Computed values

Within r2SCAN+rVV10, barium strontium arsenide (BaSrAs3) (Cmmm, no. 65) is found to have an imaginary dielectric function ε2 (interband only) at 0.5 eV of 25, an imaginary dielectric function ε2 (interband only) at 0.75 eV of 20, an imaginary dielectric function ε2 (interband only) at 1 eV of 15, an imaginary dielectric function ε2 (interband only) at 1.25 eV of 11, an imaginary dielectric function ε2 (interband only) at 1.5 eV of 5.8 and an imaginary dielectric function ε2 (interband only) at 2 eV of 3.7.
Within HSE06, SrSiN2 (C2/c) is found to have a calculated band gap of 3.62 eV. When SrSiN2 (P21/c) is measured, the band gap is 4.2 eV (powder, diffuse reflectance).
the Zn-Al compound Zn3Al (P4/mmm, no. 123) was studied in r2SCAN, where its formation energy equals 0.04 eV atom⁻¹.
Within r2SCAN, titanium bismuth hydride (Ti3BiH) (Pm-3m, no. 221) is found to have an imaginary dielectric function ε2 (interband only) at 0.5 eV of 67, an imaginary dielectric function ε2 (interband only) at 0.75 eV of 41, an imaginary dielectric function ε2 (interband only) at 1 eV of 32, an imaginary dielectric function ε2 (interband only) at 1.25 eV of 32, an imaginary dielectric function ε2 (interband only) at 1.5 eV of 26 and an imaginary dielectric function ε2 (interband only) at 2 eV of 20.